Calculated properties

Q: What does Meep, on r2SCAN give for AgAu7 (space group #225)?
A: The contrast of the mask's dense lines is 98.8 % and the mask's difference in best focus between two pitches is 6.2 nm.

Q: What does r2SCAN with the coupling to phonons give for Zr4CuGe (space group I422)?
A: The Sommerfeld coefficient γ in r2SCAN, with any correction for spin-orbit coupling is 33.60 mJ/(mol K²).

Task: estimate the r2SCAN result for Hf2ZrPb (space group #63).
Answer: shear modulus 47 GPa and Young's modulus 123 GPa

In experiments on SmCrO4 (I41/amd), the volume is 13.88 Å³/atom (diffraction).
Q: What does r2SCAN give for SmCrO4 (space group #141)?
A: The volume is 14 Å³ per atom.

Task: estimate the r2SCAN+rVV10 result for In3Se4 (103) (space group #121).
Answer: surface energy 0.3 J/m²

Experimentally, CdS (P63mc) has a thermal conductivity of 20 W/(m K) (300 K, approximate).
Task: estimate the Boltzmann equation in PBEsol result for wurtzite CdS (space group P63mc) (temperature: 300).
Answer: mean lattice thermal conductivity at 300 K by the Boltzmann equation in PBEsol 12.57 W/(m K), lattice thermal conductivity in its worst direction at 300 K by the Boltzmann equation in PBEsol 12.18 W/(m K), ratio of the best direction's lattice thermal conductivity to the worst's at 300 K by the Boltzmann equation in PBEsol 1.10, mean width of the phonons, as a share of their frequency, at 300 K by the Boltzmann equation in PBEsol 0.78 % and share of the lattice thermal conductivity that is tunnelling between modes at 300 K by the Boltzmann equation in PBEsol 0.34 %

Q: What does r2SCAN give for 2H-AgCoO2?
A: The bulk modulus is 188 GPa.

Q: What does r2SCAN+rVV10 give for WRu3 (10-13) (space group #194)?
A: The surface energy is 3.4 J/m².

Task: estimate the HSE06 result for Be2Si2As3P (space group C2).
Answer: computed band gap 1.6 eV

Q: What does r2SCAN, of the electrons alone, at long wavelengths give for MgZn3O4 (space group #8)?
A: The birefringence is 0.016 and the refractive index is 1.953.

Q: What does r2SCAN give for Ca2PdZn2 (114) (space group #71)?
A: The surface energy is 0.8 J/m².

Task: estimate the r2SCAN result for HgZnS2 (space group #156).
Answer: lattice thermal conductivity in its best direction at 300 K by the Boltzmann equation in r2SCAN 2.30 W/(m K)

Q: What does r2SCAN give for L12 CoPd3?
A: The density is 11.03 g/cm³ and the cohesive energy is 4.25 eV/atom.

Task: estimate the Meep, on r2SCAN result for Y2CTe (space group #194).
Answer: wire-grid extinction ratio at 193 nm 27.4 dB and wire-grid transmittance at 193 nm 28 %

Q: What does HSE06+D3 give for InAsS3 (space group Cmc21)?
A: The volume is 21 Å³ per atom.

Task: estimate the r2SCAN result for Ag2GeSeS2 (space group #9).
Answer: energy of formation -0.3 eV per atom